Co (space group Fm-3m) was studied in r2SCAN, where its volume equals 10.9 Å3/atom. Experimentally, it has a volume of 11.13 Å³/atom (diffraction).
Zr$_2$SnPtS$_8$ (space group C2/c) was studied in GFN1-xTB (tight binding), where its volume equals 20.3 Å3/atom.
In$_4$PSb$_3$ (space group P3m1) was studied in PET-OMat-S (machine-learned potential), where its ΔE$_f$ equals -0.10 eV atom⁻¹.
BaZnSe2 (space group P3m1) (at 2 GPa) was studied in PBEsol+D3, where its volume equals 29.6 Å3/atom.
Within PBE, MnFeAu$_2$ (space group Pmmm) (remark: doubtful: it includes the strain energy of another functional's geometry) is found to have a ΔE$_f$ of 0.12 eV atom⁻¹.
Within PBEsol, CsCl-type AlRh (on the lattice of FeRh) (remark: doubtful) is found to have a mean density of states in a window of roughly ±0.2 eV centred on E$_F$ of 0.271 states/eV per atom and a mean Fermi speed of 5.700 10⁵ m/s.
Within r2SCAN, MnCu3Ni2O6 (space group P-3m1) is found to have a max. atomic spin moment m$_s$ of 3.880 μ_B.
alpha-CaF$_2$ (-1% biaxial strain in the (001) plane) was studied in WC, where its E(ε) − E(0) equals 1.643 meV/atom and its mean in-plane stress σ$_∥$ (positive = tensile) equals -1.917 GPa.
Within PET-OMAD-S+D3(BJ) (machine-learned potential), BaSrTi$_2$O$_6$ (space group I4mm) (-2% uniaxial strain along [100]) is found to have a volume of 11.8 Å3/atom.
VPt3Se8 (space group P2/m) was studied in PBE, where its mean density of states in a window of roughly ±0.4 eV centred on E$_F$ equals 0.391 states/eV per atom, its spin polarisation of the electronic states near the Fermi level equals 49.21 % and its max. atomic spin moment m$_s$ equals 1.452 μ_B.
Within r2SCAN+rVV10, Sn$_2$SSe (space group Pmn2$_1$) (at 4 GPa) (remark: without LO-TO splitting) is found to have a top zone-centre optical mode of 268 cm⁻¹.
Sc$_2$NiFeO$_6$ (space group R3) was studied in PBE, where its ΔE$_f$ equals -2.22 eV atom⁻¹.